Simulation summary

Within r2SCAN, MgSrZn2O4 (I-42m, tetragonal) is found to have a volume of 12.7 Å³ per atom. MgCu4Sn (F-43m) (+2% biaxial strain in the (001) plane) was studied in SCAN+rVV10, where its volume equals 14.2 Å³ per atom. Within rigid-ion Morse (force field), Li2SrTiO4 (I-42m, tetragonal) is found to have a volume of 12.3 Å³ per atom. SnGe5Si2 (Cmm2, orthorhombic) (biaxial ε_∥ = +3%, (001) plane) was studied in HISS+SOC, where its volume equals 23.9 Å³ per atom. Within LDA, In3Al2AsSb4 (R3m) is found to have a volume of 30.4 Å³ per atom. Within LDA, CuBC4N4 (P-43m) is found to have a volume of 15.0 Å³ per atom. LiYS2 (I41/amd) was studied in PBEsol, where its volume equals 19.8 Å³ per atom. Within SCAN+rVV10, MoO2Cl2 (dichlorodioxomolybdenum(VI)) (Pmc21, orthorhombic) is found to have a volume of 23.6 Å³ per atom. Within r2SCAN, Pb4Hg2S3Se3 (C2/m, monoclinic) is found to have a volume of 26.1 Å³ per atom. B7P2As3Sb2 (R3m, rhombohedral) (biaxial ε_∥ = +1.2%, (11-20) plane) was studied in PET-MAD-S 1.6 (machine-learned potential), where its volume equals 14.6 Å³ per atom. Cu3AsTe2Se2 (C2, monoclinic) (+2% uniaxial strain parallel to [001]) was studied in HSEsol+SOC, where its volume equals 23.3 Å³ per atom. Within PET-OMAD-S (machine-learned potential), CuHg2GaSeS3 (P1) is found to have a volume of 22.3 Å³ per atom. Ti3GaN (P4/mbm, tetragonal) was studied in PET-OMat-S (machine-learned potential), where its volume equals 13.9 Å³ per atom. Within r2SCAN, Ag2ZnCd (I-4m2, tetragonal) is found to have a volume of 17.2 Å³ per atom. Rb2Mg3GeP4 (C222, orthorhombic) was studied in PBEsol+D3(BJ), where its volume equals 23.4 Å³ per atom. Within HSE06, Mo (molybdenum) is found to have a volume of 15.4 Å³ per atom. As measured, it has a volume of 15.57 Å³/atom (diffraction).